Task: estimate the PBEsol result for hexagonal ordered Si₀.₂₅Ge₀.₇₅ in P-6m2 (uniaxially strained by +2% along [1-100]).
Answer: cell length a 4.021 Å, lattice parameter c 12.98 Å, density 4.553 g/cm^3, ⟨d_NN⟩ 2.424 Å, shortest Ge nearest-neighbour distance 2.429 Å and longest center-to-vertex distance in the Ge coordination polyhedron 2.474 Å

Task: estimate the HSE06 result for tetragonal ordered In₀.₂₅Ga₀.₅Al₀.₂₅P in P-4m2.
Answer: calculated direct gap E_g,dir 2.135 eV

Task: estimate the rSCAN result for monoclinic InScO₃ (indium scandium oxide) in C2/m.
Answer: volume per atom 13 Å³ per atom

Q: What does PBEsol give for monoclinic GeHfP₄Sn₂ in Cm?
A: The m_e* is 0.65 m0.

Task: estimate the MACE-MPA-0 (machine-learned potential) result for tetragonal Fe-Pt-Pd compound Fe₃PtPd₄ in P4/mmm.
Answer: lowest zone-center optical phonon frequency (negative if imaginary) 81.43 1/cm

Q: What does LAK give for CuZr in Pm-3m (+1% uniaxial strain along [110])?
A: The electronic DOS in a window of about ±0.2 eV centered on the Fermi energy is 1.460 states/eV per atom and the average v_F is 2.734 10⁵ m/s.

Q: What does PBE give for rhombohedral rubidium tantalate in R3m (remark: without LO-TO splitting)?
A: The top zone-centre optical mode is 525 1/cm.

Task: estimate the LDA (VWN) result for ZrPtS4 in P2/m.
Answer: calculated direct gap E_g,dir 0.694 eV

Task: estimate the PBE result for Rb2SnO2 in P212121 (-1.5% biaxial strain in the (001) plane).
Answer: volume per atom 25 Å³ per atom
In the lab, unstrained Rb2SnO2 (P212121) shows a volume of 24.10 Å³/atom (diffraction).

Q: What does SevenNet-l3i5 (machine-learned potential) give for Ga3Al3P4As2 in Pmm2?
A: The bulk elastic modulus is 75 GPa.

Q: What does r2SCAN give for rhombohedral ordered Ga₀.₅Al₀.₅P in R3m?
A: The density is 3.234 g/cm^3, the ⟨d_NN⟩ is 2.365 Å, the cell length a is 3.862 Å, the lattice parameter c is 18.92 Å and the average distance from the P site to its 4 nearest neighbors is 2.365 Å.

Task: estimate the r2SCAN result for hexagonal TiMoN₂ (titanium molybdenum nitride) in P-6 ((0001) plane strained biaxially by +1.6%).
Answer: calculated bandgap energy 0.0 eV

Task: estimate the LDA result for wurtzite boron nitride.
Answer: hole effective mass (harmonic mean over directions) 0.691 m0

Task: estimate the SevenNet-0 (machine-learned potential) result for trigonal Au-In-Sn compound Au₂In₆Sn in P-3m1 ((0001) plane strained biaxially by +2.4%).
Answer: elastic strain energy 2.706 meV/atom and mean in-plane stress σ_∥ (positive = tensile) 0.690 GPa

Q: What does r2SCAN give for monoclinic Ta₅NbN₆ (tantalum niobium nitride) in Cm?
A: The electronic DOS in a window of about ±0.4 eV centered on the Fermi energy is 0.101 states/eV per atom.

Task: estimate the PBEsol+D3 result for MgZnO2 in P3m1 (-0.75% biaxial strain in the (11-20) plane).
Answer: elastic strain energy 0.471 meV/atom and mean in-plane stress σ_∥ (positive = tensile) -1.006 GPa